DFT results

HISS gives Al3GaP2As2 in Amm2, no. 38 (biaxial ε_∥ = -2.4%, (010) plane) a calculated direct gap E_g,dir of 2.046 eV.

HSE06 gives CdO in Fm-3m a calculated direct gap E_g,dir of 2.161 eV and an E − E_WZ of -18.98 meV per atom. Measurements on it find a smallest direct gap of 2.3 eV (rock salt).

HSE06 gives AlB2N2P in P3m1, no. 156 (constrained to the GaB2N2P lattice) a calculated direct gap E_g,dir of 1.753 eV.

GW (G0W0@PBE) predicts that chalcopyrite GaCuTe2 (uniaxially strained by +0.5% along [110]) has a calculated direct gap E_g,dir of 0.948 eV. As measured, unstrained GaCuTe2 (chalcopyrite, I-42d) has a band gap of 1.23 eV.

evGW@r2SCAN predicts that As4Se5 in P21/m, no. 11 (constrained to the As4S5 lattice) has a calculated direct gap E_g,dir of 2.358 eV.

rMGGAC gives ZrSeTe in I212121, no. 24 (uniaxially strained by +1% along [010]) a calculated direct gap E_g,dir of 1.953 eV.

sX-LDA gives C14H24Ge2 in C2/m, no. 12 (at 4 GPa) a calculated direct gap E_g,dir of 4.990 eV.

HSE06@PBE predicts that SiP2O7 in P63/m, no. 176 (biaxial ε_∥ = -2%, (0001) plane) has a calculated direct gap E_g,dir of 8.269 eV.

GW (G0W0@HSE06) predicts that C2N2S2Se in Pnma, no. 62 (at 0.5 GPa) has a calculated direct gap E_g,dir of 4.812 eV.

HSE06 gives Na2O in Fd-3m, no. 227 (biaxial ε_∥ = +1%, (111) plane) a calculated direct gap E_g,dir of 2.356 eV, an E(ε) − E(0) of 0.516 meV per atom and an average in-plane stress (σ_xx + σ_yy)/2 (tensile > 0) of 0.205 GPa.

HSE06 predicts that CuSrSeF in P4/nmm, no. 129 has a calculated direct gap E_g,dir of 2.434 eV and a hole effective mass (harmonic mean over directions) of 0.693 m0. Experimentally, CuSrSeF (P4/nmm) has an optical gap of 2.8 eV (at an unstated temperature, by optical transmission, on a film).

r2SCAN predicts that Al2Ga4AsSb5 in C2, no. 5 (biaxial ε_∥ = +0.5%, (001) plane) has a calculated direct gap E_g,dir of 0.736 eV.